Simulation summary

Within r²SCAN+U, CaCoTi2O6 (R3) is found to have a largest atomic magnetic moment of 2.62 μ_B, a volume magnetization μ0M of 0.00 T and an E(lowest non-FM order) − E(FM) of -2 meV per magnetic atom.

BaMn3 (P6_3/mmc) was studied in r2SCAN, where its largest atomic magnetic moment equals 3.94 μ_B, its volume magnetization μ0M equals 0.00 T, its absolute value of the spin polarization at EF equals 0.00 % and its E(lowest non-FM order) − E(FM) equals -139 meV per magnetic atom.

FeCo2B (Pnma) was studied in r2SCAN, where its largest atomic magnetic moment equals 2.79 μ_B, its volume magnetization μ0M equals 1.70 T and its absolute value of the spin polarization at EF equals 55 %.

Co7Ni8Ga (I4/mmm) was studied in r2SCAN, where its largest atomic magnetic moment equals 2.08 μ_B, its volume magnetization μ0M equals 1.22 T, its absolute value of the spin polarization at EF equals 58 % and its E(lowest non-FM order) − E(FM) equals 79 meV per magnetic atom.

MgWOF5 (P4) was studied in r²SCAN+U (remark: the magnetic order is undecided), where its largest atomic magnetic moment equals 0.38 μ_B, its volume magnetization μ0M equals 0.10 T and its E(lowest non-FM order) − E(FM) equals 0.0 meV per magnetic atom.

TiNbO3 (R-3) was studied in r2SCAN (remark: the magnetic order is undecided), where its largest atomic magnetic moment equals 0.23 μ_B, its volume magnetization μ0M equals 0.00 T, its absolute value of the spin polarization at EF equals 0.00 % and its E(lowest non-FM order) − E(FM) equals -1 meV per magnetic atom.

rhombohedral nickel(II) sulfide was studied in r2SCAN, where its largest atomic magnetic moment equals 0.57 μ_B, its volume magnetization μ0M equals 0.00 T, its absolute value of the spin polarization at EF equals 0.00 % and its E(lowest non-FM order) − E(FM) equals -5 meV per magnetic atom. Experimentally, NiS (hexagonal, P63/mmc) has an ordered moment of 1.7 μB (for Ni, neutron diffraction).

Within r2SCAN, MnFeNiSi (F-43m) is found to have a largest atomic magnetic moment of 3.19 μ_B, a volume magnetization μ0M of 1.31 T, an absolute value of the spin polarization at EF of 100 % and an E(lowest non-FM order) − E(FM) of 78 meV per magnetic atom.

Within r²SCAN+U, chromium(III) oxide (Cr2O3) (Pbca) is found to have a largest atomic magnetic moment of 2.41 μ_B, a volume magnetization μ0M of 0.00 T and an E(lowest non-FM order) − E(FM) of -30 meV per magnetic atom. As measured, Cr2O3 (R-3c) has an ordered moment of 2.48 μB (for Cr, spherical neutron polarimetry).

Within r²SCAN+rVV10, lepidocrocite-type vanadium oxyhydroxide (Cmc2_1) is found to have a largest atomic magnetic moment of 1.46 μ_B, a volume magnetization μ0M of 0.00 T and an E(lowest non-FM order) − E(FM) of -16 meV per magnetic atom.

Within r2SCAN, CoGa (R-3m) (remark: the magnetic order is undecided) is found to have a largest atomic magnetic moment of 2.13 μ_B, a volume magnetization μ0M of 0.26 T, an absolute value of the spin polarization at EF of 25 % and an E(lowest non-FM order) − E(FM) of 1 meV per magnetic atom.

Within r2SCAN, Bi3V3O11 (R-3) is found to have a largest atomic magnetic moment of 0.61 μ_B, a volume magnetization μ0M of 0.11 T and an E(lowest non-FM order) − E(FM) of 15 meV per magnetic atom.

rhodonite (manganese metasilicate) was studied in r²SCAN+U (remark: the magnetic order is undecided), where its largest atomic magnetic moment equals 4.26 μ_B, its volume magnetization μ0M equals 0.20 T and its E(lowest non-FM order) − E(FM) equals -6 meV per magnetic atom.

Within r2SCAN, Mn5Fe4Ge2Se5 (I4/mmm) (remark: the magnetic order is undecided) is found to have a largest atomic magnetic moment of 4.45 μ_B, a volume magnetization μ0M of 0.62 T, an absolute value of the spin polarization at EF of 24 % and an E(lowest non-FM order) − E(FM) of -18 meV per magnetic atom.

TiTa2O6 (P42/mnm) was studied in r²SCAN+U, where its largest atomic magnetic moment equals 1.15 μ_B, its volume magnetization μ0M equals 0.00 T and its E(lowest non-FM order) − E(FM) equals -12 meV per magnetic atom.

Within r²SCAN+U, La2Cu2O5 (P4_2/m) is found to have a largest atomic magnetic moment of 0.60 μ_B, a volume magnetization μ0M of 0.00 T and an E(lowest non-FM order) − E(FM) of -22 meV per magnetic atom.

Na6Fe3(PO4)4 (I-43d) was studied in r²SCAN+U (remark: the magnetic order is undecided), where its largest atomic magnetic moment equals 3.37 μ_B, its volume magnetization μ0M equals 0.00 T and its E(lowest non-FM order) − E(FM) equals -1 meV per magnetic atom.

Within r2SCAN, Ti3Cu (P4/mmm) is found to have a largest atomic magnetic moment of 1.16 μ_B, a volume magnetization μ0M of 0.75 T, an absolute value of the spin polarization at EF of 18 % and an E(lowest non-FM order) − E(FM) of 34.9 meV per magnetic atom.

Within r²SCAN+U, cubic BaFeO3 (Pm-3m) is found to have a largest atomic magnetic moment of 3.60 μ_B, a volume magnetization μ0M of 0.75 T, an absolute value of the spin polarization at EF of 61 % and an E(lowest non-FM order) − E(FM) of 30 meV per magnetic atom. When BaFeO3 (Pm-3m) is measured, the saturation moment per atom is 0.7 μB (cubic perovskite, powder, in a saturating field, magnetisation).

Within r2SCAN, Fe2AlSi3 (P2_1/c) is found to have a largest atomic magnetic moment of 1.44 μ_B, a volume magnetization μ0M of 0.00 T and an E(lowest non-FM order) − E(FM) of -33 meV per magnetic atom.

Within r²SCAN+rVV10, K2PdP2 (Cmcm) (remark: the magnetic order is undecided) is found to have a largest atomic magnetic moment of 0.10 μ_B, a volume magnetization μ0M of 0.06 T and an absolute value of the spin polarization at EF of 25 %.

Within r2SCAN, Sr3Ti2O6 (Imm2) (remark: the magnetic order is undecided) is found to have a largest atomic magnetic moment of 0.13 μ_B, a volume magnetization μ0M of 0.02 T, an absolute value of the spin polarization at EF of 25 % and an E(lowest non-FM order) − E(FM) of 0.0 meV per magnetic atom.

Within r2SCAN, Ba4ScNb3O12 (Im-3m) (remark: the magnetic order is undecided) is found to have a largest atomic magnetic moment of 0.09 μ_B, a volume magnetization μ0M of 0.03 T, an absolute value of the spin polarization at EF of 13 % and an E(lowest non-FM order) − E(FM) of 1 meV per magnetic atom.

Within r²SCAN+U, IrV(BO3)2 (R-3) is found to have a largest atomic magnetic moment of 1.59 μ_B, a volume magnetization μ0M of 0.00 T and an E(lowest non-FM order) − E(FM) of -2 meV per magnetic atom.